Calculated properties

In experiments on AlN (F-43m), the smallest direct gap is 5.93 eV (film, spectroscopic ellipsometry). According to WC, rock-salt AlN (uniaxial strain ∥ [110]: -3%, transverse dimensions constant) has a computed direct band gap of 6.023 eV.
At the PBEsol level, InGaAlSb$_{3}$ (space group I4mm, tetragonal) shows a D(E) averaged from about 0.2 eV below to about 0.2 eV above E$_{F}$ of 0.477 states/eV per atom.
At the PBEsol level, NiPt$_{3}$Si$_{8}$ (space group Pm-3m, cubic) (+1.2% biaxial strain parallel to (110)) shows a 589 nm reflectivity of 43.96 % and an optical constant k at λ = 193 nm of 2.270.
According to WC, ZnInAsSe (space group R3m) has a polycrystalline shear modulus in the Voigt-Reuss-Hill approximation of 26.05 GPa, a VRH Young's modulus of 68.06 GPa, an elastic stiffness c11 of 98.97 GPa, an elastic stiffness c12 of 41.11 GPa, an elastic stiffness c13 of 35.14 GPa and an elastic stiffness c33 of 106.9 GPa.